crystal, space group, system, functional, remark, result, expt.
Cu4Zn3Al, I4/mmm, -, DFT-HSE06, -, lowest optical phonon at the zone centre (negative if imaginary) 80.52 cm⁻¹, -
InGaB2N4, I-42m, +1.6% biaxial strain in the (110) plane, DFT-r2SCAN, without LO-TO splitting, highest zone-center phonon frequency 890 cm-1, -
Zn3SSeTe, Cm, -, r2SCANh, -, calculated band gap 2.21 eV, -
Ti2VSi2, P4/mbm, -, DFT-PBEsol, -, formation energy -0.77 eV/atom, -
FeSi-type RuSi, P213, -3% uniaxial strain along [001], CHGNet 0.3.0 (machine-learned potential), -, "energy relative to the unstrained cell -7.777 meV/atom; uniaxial stress, positive in tension -0.700 GPa", -
As2SSe2, R-3m, -0.75% biaxial strain in the (0001) plane, HSE06+D3(BJ), -, calculated band gap 0.81 eV, "unstrained As2SSe2 (amorphous): optical gap 1.62 eV (298 K, photon energy where absorption coefficient is about 8 cm-1, optical transmission)"
AlGeSe, R-3m, -, r2SCAN+D3(BJ), -, calculated smallest direct gap 1.234 eV, -
Cu2CaSiS3Se, Cm, -, DFT-HSE06, -, calculated band gap 2.69 eV, -
ZrTi2S2Se4, C2/m, -, r2SCAN+rVV10, -, mean distance from the Ti site to its 6 nearest neighbours 2.501 Å, -
thortveitite-type indium disilicate, -, -1% uniaxial strain along [001], DFT-r2SCAN, -, calculated band gap 3.62 eV, -
ZnMg3S3Se, R3m, +1% biaxial strain in the (11-20) plane, r2SCAN+D4, -, volume 22.7 Å³/atom, -
In4N3As, Pm, on the lattice of In4N3P, r2SCAN+SOC, -, density of states within about 0.2 eV of the Fermi level 0.075 states/eV per atom, -
MoSTe, Cm, +1.5% uniaxial strain along [010], HSE06+D3(BJ), -, calculated band gap 1.04 eV, -
Ga2AlN2P, P3m1, -, revTPSS, -, density of states within about 0.4 eV of the Fermi level 0.064 states/eV per atom, -
Ni3In, Pm-3m, "+2.4% uniaxial strain along [001], other dimensions held", DFT-HSE06, -, net magnetic moment 0.35 μB/atom, -
BaTiN2, I-42d, -, PET-MAD-S 1.6 (machine-learned potential), -, elastic constant C44 24.24 GPa; Poisson's ratio (Hill average) 0.376; longitudinal speed of sound in a polycrystal 5.134 km/s; transverse speed of sound in a polycrystal 2.292 km/s; elastic Debye temperature 299.5 K, -
copper zinc silicon sulfide (Cu2ZnSiS4), Pmn21, -, PET-OMat-S+D3(BJ) (machine-learned potential), -, formation energy -0.62 eV/atom, -
2H-tungsten ditelluride, -, -, mBJ, -, calculated band gap 0.96 eV, "WTe2 (1T' monolayer, Pmn21): band gap 0.06 eV (monolayer, film, doped, ARPES)"
Ta3W4Mo, Pmm2, -, DFT-HSE06, -, density of states within about 0.2 eV of the Fermi level 0.640 states/eV per atom, -
In2ZrF6, P-3m1, -, optB88-vdW, -, elastic Debye temperature 183.9 K, -
zinc telluride (ZnTe), -, +3% shear strain between [001] and [110], PBEsol+U, -, energy relative to the unstrained cell 2.500 meV/atom; shear stress 0.950 GPa, -
MoNiSi, Imma, -, DFT-HSE06, -, density of states within about 0.2 eV of the Fermi level 0.372 states/eV per atom, -
Zr2SnSe3Te3, P3m1, -, rVV10, -, bulk modulus 30 GPa, -
Ga4SbAsBi2, I-4, -, DFT-r2SCAN, -, lowest optical phonon at the zone centre (negative if imaginary) 46.71 cm⁻¹, -